At the r2SCAN+rVV10 level, CsC8Te (C2/m) shows a mean atomic volume of 18.9 Å³ per atom.

According to DFT (r2SCAN), Cr₁₂FeSi₂₆ (I4/m, No. 87) has a mean atomic volume of 11.6 Å³ per atom.

According to r2SCAN+rVV10, BaC₃Sr (Cm, No. 8) has a mean atomic volume of 18.8 Å³ per atom.

At the DFT (r2SCAN) level, SrPoO3 (R-3) shows a mean atomic volume of 17.3 Å³ per atom.

At the hybrid DFT (HSE06) level, Ac₂GeMgO₆ (R32, No. 155) shows a mean atomic volume of 12.2 Å³ per atom.

At the r2SCAN+U+rVV10 level, In₂O₁₁Ti₅ (P1̄, No. 2) shows a mean atomic volume of 16.6 Å³ per atom.

According to r2SCAN+rVV10, CsS₃Se₃ (P1, No. 1) has a mean atomic volume of 31.1 Å³ per atom.

According to r2SCAN+rVV10, B₂Cd₂CoF₁₄ (P3̄, No. 147) has a mean atomic volume of 11.8 Å³ per atom.

At the DFT (r2SCAN) level, I₆PbTi (P3̄m1, No. 164) shows a mean atomic volume of 49.4 Å³ per atom.

According to r2SCAN+D4, Ge₈Hf₅Sc₄Se₂₄ (Cm, No. 8) has a mean atomic volume of 24.9 Å³ per atom.

At the DFT (r2SCAN) level, Ca₇Cl₂H₁₂ (P6̄, No. 174) shows a mean atomic volume of 13.1 Å³ per atom.

According to DFT (r2SCAN), Mo₂Pt (P2₁/m, No. 11) has a mean atomic volume of 15.4 Å³ per atom.

According to r2SCAN+rVV10, 4H-AsGa has a mean atomic volume of 22.5 Å³ per atom. Experiment gives AsGa (F-43m) a volume of 22.59 Å³/atom (diffraction).

At the DFT (r2SCAN) level, AsCTh₂ (R3̄m, No. 166) shows a mean atomic volume of 23.1 Å³ per atom.

According to DFT (r2SCAN), Ge₂LaTh (Cmcm, No. 63) has a mean atomic volume of 28.1 Å³ per atom.

According to DFT (r2SCAN), Ge₆Pa₄Re₇ (Im3̄m, No. 229) has a mean atomic volume of 17.5 Å³ per atom.

At the DFT (PBEsol) level, Ca3MoO6 (R-3) shows a mean atomic volume of 13.6 Å³ per atom.

According to DFT (r2SCAN), Co5Ni2 (C2/m) has a mean atomic volume of 10.6 Å³ per atom.

At the DFT (r2SCAN) level, Cd₁₀GdNaO₈S₄ (P1, No. 1) shows a mean atomic volume of 19.0 Å³ per atom.

According to DFT (r2SCAN), delta′-Al₃Li (Pm3̄m, No. 221) has a mean atomic volume of 16.0 Å³ per atom.

At the r2SCAN+U level, Cu₂HfNd₃O₂₈PS₃Te₄ (P1, No. 1) shows a mean atomic volume of 13.7 Å³ per atom.

At the DFT (r2SCAN) level, MoTa (Pm3̄m, No. 221) shows a mean atomic volume of 16.6 Å³ per atom.

According to DFT (r2SCAN), K₂Na₂Nb₂Nd₄O₁₃ (C2/c, No. 15) has a mean atomic volume of 15.4 Å³ per atom. In the lab, it shows a volume of 15.31 Å³/atom (294 K, diffraction).

According to DFT (r2SCAN), C₂FeSm (Amm2, No. 38) has a mean atomic volume of 13.1 Å³ per atom.